Calculated properties

[rev-vdW-DF2] Ca2Sn2S3I2 (P-3m1): net spin moment = 0.00 μB/atom
[r2SCAN] BeAs (I-4m2): average volume per atom = 16.3 Å³ per atom
[r2SCAN+rVV10] CaHCl (P63/mmc): average volume per atom = 16.8 Å³ per atom; vs expt.: CaHCl (P4/nmm): volume = 16.96 Å³/atom (diffraction)
[r2SCAN] BaNiSn3 (I4mm): average volume per atom = 25.6 Å³ per atom